| Crystal | Symmetry | System | measured | Functional | Mean atomic volume [Å^3/atom] |
|---|---|---|---|---|---|
| ZnTe | #186 | - | ZnTe (F-43m): volume = 28.08 Å³/atom (diffraction) | PET-MAD-S 1.6 (machine-learned potential) | 29 |
| TiSi$_2$O$_6$ | #5 | (100) in-plane biaxial strain of -1% | - | r2SCAN | 14 |
| YTaO$_4$ | #115 | under 3 GPa pressure | YTaO4 (P2/c) at ambient pressure: volume = 12.25 Å³/atom (diffraction) | r2SCAN+SOC | 11 |
| ScCuCr$_2$S$_4$ | #123 | - | - | r2SCAN | 17 |
| ZrMoGeSi$_3$ | #38 | - | - | PET-OMAD-S (machine-learned potential) | 15 |
| InGa$_2$AlO$_6$ | #146 | (0001) in-plane biaxial strain of +1.5% | - | MACE-MPA-0 (machine-learned potential) | 11 |
| ZrGeO$_4$ | #119 | - | ZrGeO4 (I41/a): volume = 10.41 Å³/atom (diffraction) | PBEsol | 12 |
| Si3C2Ge | P3m1 | at 15 GPa | - | r2SCAN | 12 |
| YSc$_4$AlN$_6$ | #99 | - | - | PBEsol | 11 |
| SrTiNi$_2$P$_2$ | #160 | - | - | PBEsol | 17 |
| antiperovskite Co$_3$SnC | - | (001) in-plane biaxial strain of -1.2% | - | WC | 11 |
| ordered W$_{0.25}$Mo$_{0.75}$ | #10 | - | - | MACE-MPA-0 (machine-learned potential) | 16 |
| Ga$_8$Te$_2$Se$_5$S | #6 | - | - | MACE-MPA-0+D3(BJ) (machine-learned potential) | 26 |
| TiO$_2$ | #87 | - | TiO2 (P42/mnm): volume = 10.38 Å³/atom (diffraction) | PBEsol | 12 |
| ordered Mg$_{0.5}$Zn$_{0.5}$O | #8 | - | - | PET-OMAD-S (machine-learned potential) | 12 |
| CdPbTe$_2$ | #156 | - | - | PET-OMat-S (machine-learned potential) | 42 |